Computed values

crystal & symmetry & theory & remark & result & lab value \\
\hline
KN3 & P4/mmm & r²SCAN+rVV10 & - & volume per atom 16.7 A^3/atom & KN3 (I4/mcm): volume = 16.62 Å³/atom (diffraction) \\
hexagonal Ca$_6$LuPt$_3$ & No. 186 & PBE & - & theoretical band gap 0.00 eV & - \\
monoclinic NiFeF$_5$ & No. 12 & r2SCAN & - & net magnetization 0.00 μ_B/atom & - \\
tetragonal BaFeNiAs$_2$ & No. 119 & PBE & - & volume per atom 20.5 A^3/atom & - \\
monoclinic ordered In$_{0.5}$Al$_{0.5}$S & No. 15 & PBE & - & net magnetization 0.00 μ_B/atom & - \\
cubic RbZnScF$_6$ & No. 216 & r2SCAN & - & bulk modulus B$_0$ 86 GPa & - \\
hexagonal Ca$_2$Mn$_2$NiAs$_3$ & No. 194 & r2SCAN & - & D$_{calc}$ 4.80 g/cm³; energy relative to competing phases 15 meV atom⁻¹; cohesive energy of the solid 3.89 eV per atom; electronic DOS g(E$_F$) 0.37 per eV per atom & - \\
trigonal TaGeSi & No. 153 & r2SCAN & - & bulk modulus B$_0$ 179 GPa & - \\
hexagonal Mg$_2$Si & No. 180 & PBE & - & ΔH$_f$ -0.01 eV per atom & Mg2Si (cubic, Fm-3m): formation enthalpy = -63.59 kJ/mol \\
BaNd2ZnS5 & I4/mcm & r2SCAN & - & volume per atom 23.6 A^3/atom & volume = 23.24 Å³/atom (diffraction) \\
Ca2La3Fe3O12 & P1 & r2SCAN & - & maximum local moment m$_{max}$ 3.68 Bohr magnetons; μ$_{0M}$ 0.00 T; energy gain of the FM state over the most stable alternative spin configuration -117 meV per magnetic atom & - \\
Cu$_2$MnAl Heusler alloy & No. 225 & PBEsol & metallic, and in good metals electrons carry most of the heat & Debye average elastic wave velocity (v$_m$) 2.74 km/s; longitudinal sound velocity along the fastest direction 6.57 km/s; slowest speed of sound in any crystal direction 1.29 km/s; polycrystalline acoustic impedance 38.3 MRayl; Cahill–Watson–Pohl κ$_L$,min at T = 300 K 0.99 W/mK & - \\
hexagonal SrSi$_2$ & No. 194 & r2SCAN & - & ΔH$_f$ -0.39 eV per atom & SrSi2 (I41/amd): formation enthalpy = -120.9 kJ/mol (298 K, Knudsen effusion mass spectrometry and weight loss) \\
trigonal CaMg$_2$N$_2$ & No. 164 & r2SCAN & - & shear modulus of elasticity 82 GPa; elastic modulus 198 GPa & - \\
rhombohedral NbSCl & No. 160 & PBEsol & - & net magnetization 0.00 μ_B/atom & - \\
Ca2As & I4/mmm & r²SCAN+rVV10 & - & net magnetization 0.00 μ_B/atom & - \\
triclinic CuNiMn$_6$O$_{12}$ & No. 1 & r2SCAN & - & maximum local moment m$_{max}$ 3.79 Bohr magnetons; μ$_{0M}$ 0.03 T; magnitude of the spin polarisation of the Fermi-level density of states 4 %; energy gain of the FM state over the most stable alternative spin configuration -47 meV per magnetic atom & - \\
tetragonal CsMg$_4$Bi$_3$ & No. 123 & HSEsol & - & ΔH$_f$ -0.48 eV per atom & - \\
monoclinic SbAsO$_3$ & No. 14 & r2SCAN & - & ΔH$_f$ -1.32 eV per atom & - \\
orthorhombic LiBa$_2$AlSi$_2$ & No. 25 & r2SCAN & - & ΔH$_f$ -0.41 eV per atom & - \\
tetragonal TiVNi$_4$Be$_2$ & No. 123 & r2SCAN & - & bulk modulus B$_0$ 187 GPa & - \\
PbCdCl4 & I41/amd & r2SCAN & - & r2SCAN electronic dielectric constant 4.19 & - \\
BiReO5 & P21 & r²SCAN+rVV10 & - & ΔH$_f$ -1.60 eV per atom & - \\
hexagonal Y$_3$Ni$_2$CuGa$_3$ & No. 189 & r2SCAN & - & shear modulus of elasticity 40 GPa; elastic modulus 105 GPa & - \\